Computed values

compound & symmetry & system & theory & remark & result & experiment \\
\hline
PtCoGa & C2/m & - & DFT (r2SCAN) & doubtful: it includes the strain energy of another functional's geometry & formation energy -0.4 eV/atom & - \\
silver aluminum sulfide & R3m & - & hybrid DFT (HSE06) & - & calculated direct band gap 2.824 eV; m$_h$* (harmonic average over directions) 0.614 m0; median photon energy hν for optical transitions 7.133 eV & AgAlS2 (chalcopyrite, I-42d): band gap 3.13 eV \\
Pt-Ni-Pb compound Pt$_2$Ni$_3$Pb$_4$ & P3m1 & biaxially strained by -0.75% in the (0001) plane & SevenNet-0 (machine-learned potential) & - & average volume per atom 20 Å³ per atom & - \\
K$_4$Na$_2$PBi & P-6m2 & - & DFT (r2SCAN) & - & bulk modulus B 16 GPa & - \\
cesium rubidium osmium oxide (CsRbOsO$_4$) & I-4 & I-4 configuration, 100% heteroatomic pairs & DFT-PBEsol & - & average volume per atom 26 Å³ per atom & - \\
Hf-Nb-Ga compound Hf$_4$NbGa$_3$ & I4/mmm & fixed Ti$_4$NbGa$_3$ cell & SG4 & - & 589 nm reflectivity 62.05 %; refractive index at 589 nm 4.707; optical constant k at λ = 589 nm 4.129; refractive index at 193 nm 1.478; optical constant k at λ = 193 nm 2.259 & - \\
Cd$_6$SiO$_8$ & Fm-3m & at a pressure of 2 GPa & DFT-PBEsol & - & calculated VBM–CBM gap 0.0 eV & - \\
Pd2AuTl & P42/mmc & at 2 GPa & r2SCAN+rVV10 & - & DOS within ~0.4 eV of E$_F$ 0.345 states/eV per atom & - \\
WC-type tantalum carbide & - & - & OFR2 & - & average volume per atom 11 Å³ per atom & TaC (Fm-3m): volume 11.04 Å³/atom (diffraction) \\
WAlO4 & P21/c & - & DFT-PBEsol & - & formation energy -2.5 eV/atom & - \\
Ba2ZnAl & Imm2 & -0.75% biaxial strain in the (100) plane & optB88-vdW & - & avg. in-plane stress (+ = tension) -0.464 GPa & - \\
Cd$_2$SSe & R-3m & +4.5% shear deformation between [1-100] and [11-20] & HSE12s & - & calculated direct band gap 0.805 eV & - \\